Calculated properties

Crystal	Symmetry	Case	Method	Remark	Result	experiment
HfN	P-6m2	-	AM05	doubtful: it includes the strain energy of another functional's geometry	ΔE_f -1.61 eV/atom	HfN (Fm-3m): formation enthalpy -369.3 kJ/mol (298 K)
BiLi2O6V	R3, no. 146	-	PBE	doubtful: it includes the strain energy of another functional's geometry	ΔE_f -1.68 eV/atom	-
ordered Zr0.5Ti0.5Pb	Pmma, no. 51	+2% strain applied along the [100] axis	LDA	-	maximum first-shell Ti–neighbour separation r_max 3.338 Å; mean lateral strain ε_lat -0.771 %	-
wurtzite ZnS	P63mc	-	Stillinger-Weber (force field)	-	minimum optical phonon frequency ω_min at the Γ point (imaginary modes negative) 84.91 1/cm	-
ordered Ga0.5Al0.5N	P3m1, no. 156	under biaxial strain of -2.4% in the (0001) plane	GW (G₀W₀@LDA)	-	theoretical min. direct gap 4.266 eV	-
As7Co9Hf5	Amm2, no. 38	-	PBE	-	ΔE_f -0.57 eV/atom	-
NaCrSe2	R-3m	-1.5% uniaxial strain along [1-100]	MACE-MPA-0 (machine-learned potential)	-	volume 21.1 Å3/atom	unstrained NaCrSe2 (R-3m): volume 20.34 Å³/atom (4 K, diffraction)
Si	-	-	PBE	-	Poisson's ratio (Hill) 0.216; Vickers hardness (empirical model) 9.395 GPa; polycrystalline longitudinal sound velocity 8.680 km/s; transverse acoustic velocity v_T in polycrystalline form 5.223 km/s; Θ_D (elastic) 628.9 K	Poisson's ratio 0.22 (diamond, single crystal), Knoop hardness 1150 kgf/mm², or 11.28 GPa (diamond, 300 K), longitudinal speed of sound 8430 m/s, or 8.43 km/s, transverse speed of sound 5.32 km/s (298 K, quasi-isotropic), Debye temperature 640 K (diamond, 300 K)
GeInSbSe4	I-4m2, no. 119	-	PET-OMat-S (machine-learned potential)	-	volume 26.0 Å3/atom	-
InGa5N6	Cm	+1.5% biaxial strain in the (001) plane	PBEsol	-	elastic strain energy 4.592 meV per atom; mean in-plane stress σ_∥ (positive = tensile) 4.523 GPa	-
Al2GaO6Sc	R3, no. 146	-	PBEsol	-	volume 9.6 Å3/atom	-
ordered Ba0.25Sr0.25Ca0.5TiO3	I4/mmm, no. 139	under biaxial strain of +3% in the (001) plane	PBE	-	volume 12.7 Å3/atom	-